| compound | space group | system | theory | V/N [A^3/atom] | experiment |
|---|---|---|---|---|---|
| Os2 Si3 Ti2 W2 | Ima2, #46 | - | PBE | 14.6 | - |
| Co1 Rb2 Se2 | Ibam, #72 | - | r2SCAN | 31.8 | - |
| C2 Cr1 Ti1 | P63/mmc, #194 | - | r2SCAN | 9.1 | - |
| LaVO4 | P6222 | - | r2SCAN | 17.9 | LaVO4 (P21/c): volume 13.90 Å³/atom (293 K, diffraction) |
| Na2Ag2ZnTe3 | P63mc | - | r2SCAN | 26.4 | - |
| Co2 Cs3 Fe2 O8 | P-4, #81 | - | r²SCAN+rVV10 | 18.7 | - |
| B1 H1 N2 Si1 | P21, #4 | - | r2SCAN | 12.1 | - |
| Ca5 Sn3 Sr1 | Cccm, #66 | - | PBE | 37.3 | - |
| Al2 Mo1 Ti3 | P-3m1, #164 | - | PBE | 16.1 | - |
| Mn1 Ni2 Se2 | Immm, #71 | - | r2SCAN | 18.3 | - |
| Pt2 Se2 Ta11 W3 | P4mm, #99 | - | r²SCAN+rVV10 | 17.5 | - |
| SrNi5Ge3 | Cmcm | no spin | r2SCAN | 15.0 | - |
| Cu3 Sb4 Sm3 | I-43d, #220 | - | PBE | 22.8 | - |
| ScNp2O6 | Immm | - | r2SCAN | 12.2 | - |
| MnBr2 | P-1 | - | r²SCAN+U | 28.8 | - |
| Ag1 Br6 Mg1 Rh1 | Fdd2, #43 | - | r²SCAN+rVV10 | 26.3 | - |
| Cr2 Ni1 O6 | P42/mnm, #136 | - | r²SCAN+U | 9.4 | - |
| F2 Ra2 Te1 | P4/mmm, #123 | - | r²SCANh | 29.3 | - |
| TlCl | Pm-3m | - | HSEsol | 27.1 | volume 29.68 Å³/atom (diffraction) |
| rocksalt CsI | - | - | r2SCAN | 59.0 | CsI (Pm-3m): volume 47.62 Å³/atom (diffraction) |
| Na3 Np1 O4 | Fmmm, #69 | - | PBE | 13.7 | volume 13.41 Å³/atom (298 K, diffraction) |
| Mn1 N1 Pt2 | I4/mmm, #139 | - | PBE | 12.6 | - |
| K1 O4 Re1 | Cmcm, #63 | - | r2SCAN | 18.8 | K1 O4 Re1 (I41): volume 16.84 Å³/atom (diffraction) |
| N2 Re1 Ta2 | I4/mmm, #139 | - | r2SCAN | 11.5 | - |